* ScFeO3 (space group R-3c): revTPSS D(E) averaged from about 0.2 eV below to about 0.2 eV above EF 0.597 states/eV per atom, degree of spin polarisation around EF -45.40 %, largest single-site spin moment (m_max) 3.603 μB [measured: ScFeO3 (R3c): ordered moment 3.71 μB (for Fe, roughly, at 5 K)]
* AgNiIn₂Bi₂ (space group F222): r2SCAN meta-GGA average volume per atom 22.6 Å³/atom
* CdHg₃TeSSe₂ (space group Amm2): SevenNet-0 (machine-learned potential) enthalpy of formation -0.26 eV/atom
* Y₂SnS₄ (space group C2/m): DFT (PBEsol) (remark: without LO-TO splitting) top zone-centre optical mode 290 cm^-1
* Li₂Mg₂InGaO₆ (space group C2): r2SCAN meta-GGA effective mass of electrons 0.34 m_0
* Mo₄S₃SeTe₄ (space group P3m1): r2SCAN+rVV10 (remark: without LO-TO splitting) top zone-centre optical mode 374 cm^-1
* Ca2SSe (space group R-3m), +0.75% uniaxial strain along [0001]: DFT (PBEsol) strain energy 0.314 meV atom⁻¹, longitudinal stress in uniaxial tension (+) or compression (−) 0.586 GPa
* Ge₂TeSe (space group Pm): PET-OMAD-S (machine-learned potential) average volume per atom 24.7 Å³/atom
* TaPd₂ (space group Cmcm): HSE06 hybrid DFT (remark: doubtful) incompressibility 228 GPa
* HfCoGe2Si2 (space group R3m): SevenNet-l3i5 (machine-learned potential) lowest zone-center optical phonon frequency (negative if imaginary) 92.31 cm^-1
* MnCu₂Ga (space group Fm3̄m): HSEsol magnetic moment per atom 1.05 Bohr magnetons per atom
* θ-Al₂O₃ (space group C2/m): rigid-ion Morse (force field) average volume per atom 8.9 Å³/atom [measured: volume 9.37 Å³/atom (diffraction)]
* GaAlO₃ (space group R3c): HSE06 hybrid DFT calculated minimum vertical band gap 5.967 eV [measured: GaAlO3 (alloy, R-3c): band gap 6.45 eV (film, XPS energy-loss onset)]
* LiVO₃ (space group Cm): BEEF-vdW enthalpy of formation -2.41 eV/atom
* Cs₂SnCl₂Br₂ (space group I4/mmm): HSE06 hybrid DFT calculated band gap Eg 2.09 eV
* PbSnSTe (space group C2/m): HISS average volume per atom 29.0 Å³/atom
* TiOsIrAl (space group F4̄3m): HSE06 hybrid DFT calculated minimum vertical band gap 1.355 eV
* PbSbTe₃ (space group P2₁/m): r2SCAN+rVV10 average nearest-neighbor distance at the 6-coordinate Pb site 3.179 angstrom
* Hf3TiO8 (space group Immm): r2SCAN meta-GGA calculated density 8.191 g/cm^3, mean nearest-neighbour (NN) spacing 2.015 angstrom, unit-cell edge length a 6.314 angstrom, cell length b 6.756 angstrom, unit cell dimension c 6.761 angstrom, average nearest-neighbor distance at the 6-coordinate Ti site 1.988 angstrom
* Sc₂InGaO₆ (space group P3̄m1): r2SCAN meta-GGA effective mass of electrons 0.31 m_0
* Mg₂PbGeAs₄ (space group I4̄): r2SCAN meta-GGA enthalpy of formation -0.32 eV/atom
* PdO2F (space group C2221): DFT-LDA (remark: doubtful: it includes the strain energy of another functional's geometry) enthalpy of formation -0.73 eV/atom
* MgY₂ScO (space group P4/mmm): HSE06 hybrid DFT calculated band gap Eg 0.00 eV
* GeS₂ (space group Fdd2), shear strain of +4.5% between the [001] and [010] directions: HSE06 hybrid DFT calculated band gap Eg 3.65 eV [measured: unstrained GeS2 (amorphous): optical gap 3.07 eV (298 K, Tauc gap)]